Calculated properties

When LaFeO3 [R-3c] (spins parallel) is calculated with HSEsol, the net moment is 1.00 μB/atom. Measurements on LaFeO3 (orthorhombic perovskite, Pnma) find a saturation moment per atom of 0.0088 μB (single crystal, in a saturating field, weak ferromagnetic moment of canted antiferromagnet). We ran MS-PBEl on VWS₃Se [P3m1] (external pressure of 2 GPa) and found that its net moment is 0.15 μB/atom. We ran r²SCAN on FeCo₅Ge₃ [P6₃/mcm] and found that its net moment is 0.78 μB/atom. When L21 MnCo₂Si (+1.2% equibiaxial strain in (001)) is calculated with TM, the net moment is 1.25 μB/atom. Measurements on unstrained MnCo2Si (L2_1 full Heusler, Fm-3m) find a saturation moment per atom of 1.248 μB (100 K, SQUID magnetometry). We ran HSEsol on Mg2RuFeO6 [R3] (R3 order with 23% unlike pairs) (remark: doubtful: the run may have ended in a false, metastable or unconverged electronic or spin state) and found that its net moment is 0.30 μB/atom. When EuSe₂ [P4/nmm] (constrained to the LaSe₂ lattice) is calculated with r²SCAN, the net moment is 2.11 μB/atom. As measured, unstrained EuSe2 (tetragonal, I4/mcm) has a saturation moment per atom of 2.333 μB (single crystal, in a saturating field, 2 K, isothermal magnetisation). When VMn₂GaO₆ [R3] (+1.6% equibiaxial strain in (0001)) is calculated with DFT-LDA, the net moment is 1.00 μB/atom. When FeCo₄Pt₆Cu [Pmm2] is calculated with r²SCAN, the net moment is 1.12 μB/atom. We ran PBEsol+U on UGeO₄ [I4₁/amd] and found that its net moment is 0.33 μB/atom. We ran mTASK on CoPdAu2In [P3m1] and found that its net moment is 0.00 μB/atom. We ran r²SCAN on VZnGa [P6₃/mmc] (external pressure of 1.5 GPa) and found that its net moment is 0.53 μB/atom. When VRhTe [F-43m] is calculated with PBEsol+SOC, the net moment is 0.67 μB/atom. We ran N12 on Mn₃FeCo₁₂ [Im3̄m] (constrained to the Mn₃FeIr₁₂ lattice) and found that its net moment is 2.03 μB/atom. When Pd₃NiAu₂ [P4/mmm] (collinear AFM, moments changing sign from one (100) plane to the next) is calculated with BLYP, the net moment is 0.00 μB/atom. When Ag2CuF4 [Cmce] (+1% biaxial strain in the (001) plane) is calculated with GGA-PBEsol, the net moment is 0.14 μB/atom. We ran DFT-LDA on VPt2S3Se3 [Cm] and found that its net moment is 0.09 μB/atom. When Mn₄Co₅ [I4/mmm] (uniaxial [100] strain of +3.6%, laterally clamped) is calculated with GGA-PBEsol, the net moment is 2.04 μB/atom. When Pt₂VS₆ [C2/m] (constrained to the Pt₂TaS₆ lattice) is calculated with r²SCAN+rVV10, the net moment is 0.11 μB/atom. When CsTiSe2 [C2/c] (-2% biaxial strain in the (100) plane) is calculated with HSE, the net moment is 0.25 μB/atom. When MgTi₃Fe₄ [R3̄m] is calculated with PBEsol+SOC, the net moment is 0.21 μB/atom. We ran GGA-PBEsol on V₄O₉ [Pnma] (uniaxial strain ε = +1.5% along [010]) and found that its net moment is 0.14 μB/atom. We ran GGA-PBEsol on W₃VCrN₅ [R3m] (external pressure of 4.5 GPa) (remark: not the ground state) and found that its net moment is 0.28 μB/atom. We ran r²SCAN on Mn₂TaNbO₈ [P2] and found that its net moment is 0.67 μB/atom. When Co₃P [I4̄] is calculated with HSE, the net moment is 1.01 μB/atom.